DFT results

| Compound | Space group | System | Method | Remark | Result | measured |
|---|---|---|---|---|---|---|
| tetragonal Sc₂GaN₃ | I4/mmm | (001) biaxial strain, ε = +1% | DFT (PBEsol) | - | atomic volume 10.8 A^3/atom | - |
| rhombohedral B₂AsSb | R3m | - | DD-RSH-CAM | - | calculated band gap 1.28 eV | - |
| W3MoN4 | P3m1 | - | PET-OMat-S (machine-learned potential) | - | atomic volume 11.9 A^3/atom | - |
| zinc-blende BP | F-43m | -1% uniaxial strain along [110] | GFN1-xTB (tight binding) | - | calculated direct gap Eg,dir 3.061 eV | BP (F-43m): smallest direct gap = 4.25 eV (film, photo- and electroreflectance) |
| tetragonal SrPtGe₃ | I4mm | - | vdW-DF3-opt2 | - | density of states within about 0.2 eV of the Fermi energy 0.333 states/eV per atom | - |
| monoclinic WO3 | P21/c | +3% uniaxial strain along [010] | r²SCAN0+SOC | - | atomic volume 13.5 A^3/atom | unstrained WO3 (P21/c): volume = 13.24 Å³/atom (diffraction) |
| CNH6F | R3m | +1% biaxial strain in the (0001) plane | r²SCAN+D3(BJ) | without LO-TO splitting | highest optical phonon frequency at Γ 3136 cm⁻¹ | - |
| cubic Ba₂MgSeO₆ | Fm-3m | - | GAM | - | effective mass of electrons 0.27 m₀ | - |
| orthorhombic Mg₃Mo₂WRh₆ | Cmmm | - | SevenNet-l3i5 (machine-learned potential) | - | ΔHf -0.35 eV atom⁻¹ | - |
| FrPdH | Cmcm | - | hybrid DFT (HSE06) | - | calculated direct gap Eg,dir 1.980 eV; direction-averaged hole mass mh (harmonic mean) 1.529 m₀; VRH shear modulus G 5.18 GPa; aggregate Young's modulus Y (VRH) 14.00 GPa; Poisson's ratio νH in the Hill approximation 0.352; longitudinal sound velocity vl (polycrystalline) 1.879 km s⁻¹ | - |
| Cu2In | R3m | - | DFT (PBEsol) | - | atomic volume 15.3 A^3/atom | - |
| monoclinic Ta₂V₄CN₂ | C2 | lattice parameters set to Ta₂Nb₄CN₂ values | BEEF-vdW | - | density of states within about 0.2 eV of the Fermi energy 0.616 states/eV per atom | - |
| orthorhombic ordered In₀.₂₅Ga₀.₅Al₀.₂₅As | Pmm2 | (100) biaxial strain, ε = +2.4% | SevenNet-0 (machine-learned potential) | - | atomic volume 25.9 A^3/atom | - |
| tetragonal BaRuGa₃ | I4mm | - | AM05 | doubtful: it includes the strain energy of another functional's geometry | ΔHf -0.22 eV atom⁻¹ | - |
| trigonal Ta₄TiCN₄ | P3m1 | - | DFT (r2SCAN) | - | density of states within about 0.2 eV of the Fermi energy 0.311 states/eV per atom; spin polarization ratio near the Fermi energy 22.38 %; largest local magnetic moment (spin contribution) 0.432 μB | - |
| orthorhombic RbInSe | Cmcm | uniaxial strain ε = +2% along [010] | MACE-MPA-0 (machine-learned potential) | - | strain-induced change in total energy 1.256 meV/atom; axial stress under uniaxial loading (tensile positive) 0.560 GPa | - |
| tetragonal Sr₂SeF₂ | I4/mmm | - | HLE17 | - | direction-averaged hole mass mh (harmonic mean) 1.052 m₀ | - |
| monoclinic ordered Sr₀.₅Ca₀.₅O₂ | C2 | - | MACE-MPA-0 (machine-learned potential) | - | ΔHf -2.10 eV atom⁻¹ | - |
| rhombohedral Y₂SbTe | R-3m | - | SCAN | - | ΔHf -1.44 eV atom⁻¹ | - |
| tetragonal LaIr₂B₂N | I4/mmm | - | SevenNet-0 (machine-learned potential) | without LO-TO splitting | highest optical phonon frequency at Γ 726 cm⁻¹ | - |
| tetragonal SrTiO3 | I4/mcm | +1.2% shear strain between [110] and [001] | DFT (PBEsol) | - | calculated band gap 1.96 eV | unstrained SrTiO3 (perovskite, I4/mcm): band gap = 3.26 eV (single crystal, 3 K, optical absorption) |
| orthorhombic Ti₂MoAl₅ | Pmmm | - | DFT (PBEsol) | - | ΔHf -0.35 eV atom⁻¹ | - |
| orthorhombic ordered In₀.₂₅Ga₀.₇₅P₀.₂₅As₀.₇₅ | Amm2 | - | DFT (r2SCAN) | - | ΔHf -0.41 eV atom⁻¹ | - |
| Ga2AlB2N5 | R3m | - | DFT (PBEsol) | - | VRH shear modulus G 109.1 GPa; aggregate Young's modulus Y (VRH) 283.3 GPa; c11 352.9 GPa; c12 197.2 GPa; c13 104.7 GPa | - |